Calculated properties

tetragonal Ag2PbSiTe4 in I-42m, #121, lattice parameters set to Ag2CdSiTe4 values by MACE-MPA-0 (machine-learned potential) => lowest optical phonon frequency at Γ (imaginary shown as negative) -27.17 cm-1
tetragonal NiRuSc2 in P4/mmm, #123, under 20 GPa by r2SCAN+rVV10 (remark: doubtful) => electronic DOS in a window of about ±0.2 eV centered on the Fermi energy 0.364 states/eV per atom, average band velocity magnitude at EF 4.433 10⁵ m/s
monoclinic Cd2HgSTe2 in Cm, #8 by r2SCAN => volume 31.8 Å3/atom
monoclinic Ga4Se7Sr in C2/c, #15 by HSE06 (remark: doubtful) => hole effective mass (harmonic mean over directions) 1.101 m_e
rhombohedral NaOSY in R-3m, #166, lattice parameters set to YAgOS values by GAM => calculated band gap 3.02 eV
monoclinic Al3S4SbSe2 in Cm, #8 by HSE06 => calculated band gap 2.83 eV
trigonal GaIn2Sb3 in P3m1, #156 by vdW-DF-cx (remark: doubtful: it includes the strain energy of another functional's geometry) => formation enthalpy -0.04 eV/atom
tetragonal Fe6NiPdPt4 in I4/mmm, #139 by optPBE-vdW => electronic DOS in a window of about ±0.4 eV centered on the Fermi energy 0.814 states/eV per atom, spin polarization near the Fermi level -47.38 %, largest local magnetic moment (spin contribution) 2.885 μB, mixing energy relative to Fe3Pt2Pd and Fe3Pt2Ni in the P4/mmm structure 3.744 meV/atom
monoclinic Bi2CaO4 in C2/m, #12 by r2SCAN+D4 => average ε∞ 4.580, directionally averaged long-wavelength refractive index 2.140
LaAgSeS in P3m1 by HSE06 => calculated band gap 2.80 eV
monoclinic ordered Cs1.5Rb0.5CuAs in Pm, #6 by PBEsol (remark: doubtful) => average ε∞ 7.240, directionally averaged long-wavelength refractive index 2.691
rhombohedral Ba2BiNbO6 in R-3, #148, -2% (0001) biaxial strain by r2SCAN+D3(BJ)-ATM => lowest optical phonon frequency at Γ (imaginary shown as negative) -63.96 cm-1, average ε∞ 5.448, directionally averaged long-wavelength refractive index 2.334, ne − no -0.004
tetragonal AgAlSe2 in P42/m, #84 by WC (remark: without LO-TO splitting) => highest-frequency Γ mode without LO–TO splitting 437 cm-1
orthorhombic ordered Si0.5Ge0.5 in Imm2, #44, -0.8% (001) biaxial strain by PBEsol (remark: without LO-TO splitting) => highest-frequency Γ mode without LO–TO splitting 467 cm-1; vs measured: Si0.5Ge0.5 (diamond-type random alloy, Fd-3m): highest zone-centre phonon = 490 cm⁻¹ (film, 300 K, Raman scattering)
rutile SnO2 in P42/mnm, -0.75% biaxial strain in the (100) plane by PBEsol+D3(BJ)-ATM+SOC (remark: without LO-TO splitting) => highest-frequency Γ mode without LO–TO splitting 752 cm-1; vs measured: unstrained SnO2 (rutile, P42/mnm): highest zone-centre phonon = 782 cm⁻¹ (single crystal, B2g, Raman active)
orthorhombic Bi3Sr2 in Immm, #71 by PET-OMat-S (machine-learned potential) => lowest optical phonon frequency at Γ (imaginary shown as negative) 34.01 cm-1